Calculated properties

* CaHfAs2 (R-3m): MACE-MPA-0 (machine-learned potential) bulk modulus 72 GPa
* zinc-blende AlP (F-43m): LAK bulk modulus 90 GPa [experiment: bulk modulus 95 GPa]
* AlYO3 (P3m1): LDA bulk modulus 115 GPa [experiment: AlYO3 (GdFeO3-type perovskite, Pnma): bulk modulus 192 GPa (isothermal, from high-pressure compression)]
* SnSi9 (I-4m2): GFN1-xTB (tight binding) bulk modulus 82 GPa
* pyrite-type NiAs2 (Pa-3): PBE bulk modulus 115 GPa
* In3Na5O4 (C2/m): SevenNet-0 (machine-learned potential) bulk modulus 41 GPa
* fluorite CaF2: PET-MAD-S 1.6+D3(BJ) (machine-learned potential) bulk modulus 88 GPa [experiment: bulk modulus 86.4 GPa (fluorite, isotropic polycrystal average)]
* BN (F-43m): PBEsol bulk modulus 387 GPa [experiment: bulk modulus 369 GPa (cubic)]
* Mg4SnSeTe4 (R3m): PET-OMAD-S (machine-learned potential) bulk modulus 50 GPa
* RuMnAl2 (P4/mmm): SevenNet-0 (machine-learned potential) bulk modulus 105 GPa
* cubic perovskite TlMnF3: r2SCAN (remark: not the ground state) bulk modulus 78 GPa
* delta-NbN: r2SCAN bulk modulus 326 GPa [experiment: bulk modulus 292 GPa (single crystal, from measured single-crystal elastic constants)]
* Cd6S5Se (Cm): Stillinger-Weber (force field) bulk modulus 60 GPa
* MgZn7Te8 (Pm): SevenNet-l3i5 (machine-learned potential) bulk modulus 43 GPa
* TiWCu2 (P4mm): SevenNet-0 (machine-learned potential) (remark: doubtful: it relaxed to a cell whose proportions differ from the given one's by over 8%) bulk modulus 193 GPa
* InBNAs (P-6m2): PET-MAD-S 1.6+D3(BJ) (machine-learned potential) bulk modulus 68 GPa
* AgI (Fm-3m): PBEsol bulk modulus 47 GPa [experiment: bulk modulus 26 GPa (B1, 298 K, high-pressure phase, extrapolated to zero pressure, Birch-Murnaghan fit with K0' assumed 5.4, high-pressure X-ray diffraction)]
* Co3Ni3Cd2C2 (P4mm): MACE-MPA-0 (machine-learned potential) bulk modulus 169 GPa
* fcc Ni: WC bulk modulus 228 GPa [experiment: bulk modulus 180 GPa (fcc)]
* Sc5Al2N7 (R-3m): PET-OMAD-S+D3(BJ) (machine-learned potential) bulk modulus 227 GPa
* CSi3 (Cmcm): PBEsol bulk modulus 121 GPa
* Y2Sc2InN5 (P1), P1 ordered phase, 63% dissimilar pairs: MACE-MPA-0 (machine-learned potential) bulk modulus 173 GPa
* NbPtNi (Imm2): MACE-MPA-0 (machine-learned potential) bulk modulus 218 GPa
* ZrNBr (Pmmn): PBE+D3(BJ) bulk modulus 40 GPa
* Bi3PO7 (P-1): SevenNet-0+D3(BJ) (machine-learned potential) bulk modulus 89 GPa
* TaNb3C3 (R3m): MACE-MPA-0 (machine-learned potential) bulk modulus 281 GPa
* SnPb3C4 (P3m1): MACE-MPA-0 (machine-learned potential) bulk modulus 87 GPa
* rock-salt ScN (Fm-3m): optB86b-vdW bulk modulus 210 GPa [experiment: bulk modulus 221 GPa (powder, synchrotron XRD in a diamond anvil cell to 53.9 GPa)]
* beta-Si3N4, starting from the P63 structure: non-SCC DFTB (tight binding) bulk modulus 315 GPa [experiment: bulk modulus 234 GPa (β, ceramic, hot-pressed, textured)]
* In2B2P3As (Pmm2): PET-MAD-S 1.6 (machine-learned potential) bulk modulus 96 GPa
* Sc2InN3 (Immm): PET-MAD-S 1.6 (machine-learned potential) bulk modulus 194 GPa
* Cu3Au5 (I4/mmm): MACE-MPA-0 (machine-learned potential) bulk modulus 134 GPa